Computed values

revPBE run on HfTe2, isolated sheet finished: density of electronic states g(E) within roughly 0.2 eV on either side of the Fermi level = 0.293 states/eV per atom
LDA run on SnPbO2, isolated sheet, +1.5% uniaxial strain along the shortest lattice vector, other dimensions fixed finished: computed direct gap Eg,dir = 2.545 eV
SCAN run on Cu4TlSe3 (P4/mmm) finished: density of electronic states g(E) within roughly 0.2 eV on either side of the Fermi level = 0.325 states/eV per atom
GW (G₀W₀@PBE) run on periclase (MgO), +3% [111] uniaxial strain, lateral dimensions fixed finished: computed direct gap Eg,dir = 6.404 eV [measured: unstrained MgO (Fm-3m): band gap 7.83 eV]
PBE run on B2 AlPd (Pm-3m), -1% (110) biaxial strain (remark: without LO-TO splitting) finished: top zone-centre optical mode = 243 cm-1
PBE run on Ni4SiGe3 (Pm), +1% biaxial strain in the (001) plane finished: maximum first-shell bond length around germanium = 2.876 Å, lattice strain perpendicular to the (001) planes = -1.085 %
PBEsol run on Mg2Ag3Zn (R-3m), on the lattice of Mg2Cu3Zn finished: density of electronic states g(E) within roughly 0.2 eV on either side of the Fermi level = 0.351 states/eV per atom
PBE run on BiGaAg6 (Pmm2), (001) biaxial strain, ε∥ = -2.25%, ε⊥ = 0 finished: density of electronic states g(E) within roughly 0.2 eV on either side of the Fermi level = 0.297 states/eV per atom, average of the two in-plane principal stresses (tension taken as positive) = -3.963 GPa
PBE+D3 run on AgI (Fm-3m) finished: bulk modulus B0 = 38 GPa [measured: bulk modulus 26 GPa (B1, 298 K, high-pressure phase, extrapolated to zero pressure, Birch-Murnaghan fit with K0' assumed 5.4, high-pressure X-ray diffraction)]
PBE run on half-Heusler ScNiSb (F-43m) finished: lattice constant a = 6.120 Å, crystallographic density Dx = 6.531 g cm⁻³, mean nearest-neighbour distance = 2.650 Å [measured: a = 6.065 Å (MgAgAs type (half-Heusler))]
PBEsol run on ordered Sn0.5Ge0.5 (Fmmm), [100], [010] shear strain component = +3.6% finished: density of electronic states g(E) within roughly 0.2 eV on either side of the Fermi level = 0.389 states/eV per atom, mean Fermi speed = 8.911 10⁵ m/s
AM05 run on CdSb (Pbca) finished: computed band-gap energy = 0.00 eV [measured: band gap 0.45 eV (300 K, quoted from Ermanis and Miller)]
PET-OMAD-S (machine-learned potential) run on TiTa2C3 (P-3m1), +3% strain applied along the [0001] axis finished: mean atomic volume = 10.7 Å^3/atom
revPBE run on δ-H4NBr finished: mean atomic volume = 11.8 Å^3/atom [measured: volume 10.67 Å³/atom (diffraction)]
HSE06@PBE run on BiSbTe3, isolated sheet, uniaxial ΔL/L0 = +1.5% along the in-plane direction orthogonal to a shortest lattice vector finished: computed band-gap energy = 1.12 eV
LDA run on AlInO3 (P6_3/mmc), (10-10) biaxial strain, ε∥ = +2%, ε⊥ = 0 (remark: doubtful) finished: hole effective mass (harmonic mean over directions) = 1.473 m_e
r2SCAN run on YAg2 (P6/mmm) finished: density of electronic states g(E) within roughly 0.2 eV on either side of the Fermi level = 0.651 states/eV per atom, mean Fermi speed = 5.435 10⁵ m/s
PBE+D3(BJ) run on ordered CsCl0.5Br0.5 (P4/mmm), +3.6% (001) biaxial strain finished: strain energy = 9.969 meV per atom, average of the two in-plane principal stresses (tension taken as positive) = 1.171 GPa
PBE run on GaAlAs2 (F-43m) finished: energy per atom referenced to the R3m atomic arrangement = 0.008 meV per atom
SevenNet-l3i5 (machine-learned potential) run on zinc-blende GaP finished: GH = 38.34 GPa, modulus of elasticity (Hill average) = 97.82 GPa, C11 = 108.0 GPa, C12 = 54.98 GPa, C44 = 49.13 GPa, Hill-averaged Poisson ratio = 0.276 [measured: shear modulus 56.5 GPa, Young's modulus 139 GPa (polycrystal, 298 K), C11 141.2 GPa (zincblende, single crystal, 300 K, n-type, 1-8e16 cm-3), C12 62.53 GPa (single crystal, 300 K), C44 70.47 GPa (zincblende, single crystal, 300 K, n-type, 1-8e16 cm-3), Poisson's ratio 0.31 (single crystal)]
PBE run on InCuCs2I6 (Fm-3m) finished: mean atomic volume = 40.9 Å^3/atom
GLLB-SC run on ordered Hf0.5Zr0.5S2 (P-4m2) (remark: doubtful) finished: hole effective mass (harmonic mean over directions) = 0.615 m_e
PBE run on Y2Ga2AlInN6 (P1), +1.6% biaxial strain in the (001) plane, other dimensions held finished: average electron effective mass = 0.34 m_e
PBEsol run on SnO, isolated sheet, uniaxial Δa/a0 = -1.5%, with a the shortest lattice vector finished: average electron effective mass = 0.94 m_e
HSE06@PBE run on SnTe, sheet, -1.5% uniaxial strain in its plane, at right angles to a shortest lattice vector (remark: doubtful: the k-points may have missed a band edge, or a crossing of bands) finished: EA = 3.24 eV
PBE0@PBE run on Al2InN3 (Cmc2_1), -1% (001) biaxial strain finished: computed band-gap energy = 4.24 eV
rVV10 run on CaB6 (Pm-3m), (110) biaxial strain, ε∥ = +2.4%, ε⊥ = 0 finished: strain energy = 12.42 meV per atom, average of the two in-plane principal stresses (tension taken as positive) = 7.704 GPa
PBEsol run on PbSbS2Br (C2/m), +2% [100] uniaxial strain, lateral dimensions fixed finished: average electron effective mass = 0.31 m_e
HSE06 run on STAS (Sr3Al3Si2TaO14) finished: computed band-gap energy = 6.43 eV
r2SCAN run on rock-salt BaS (Fm-3m), at 1 GPa finished: melting point = 2568 K [measured: BaS (Fm-3m) at ambient pressure: melting point 2500 K (CRC Handbook value)]
PBEsol run on Ru6ThLaB4 (P6/mmm), -2% (10-10) biaxial strain finished: density of electronic states g(E) within roughly 0.4 eV on either side of the Fermi level = 0.695 states/eV per atom, strain energy = 13.88 meV per atom, average of the two in-plane principal stresses (tension taken as positive) = -8.530 GPa
LDA run on Al2FeLa3O9 (P4/mmm), at 12 GPa (remark: doubtful: the k-mesh, or the interpolation on it, may be too coarse) finished: highest spin magnetic moment among all atomic sites = 2.251 Bohr magnetons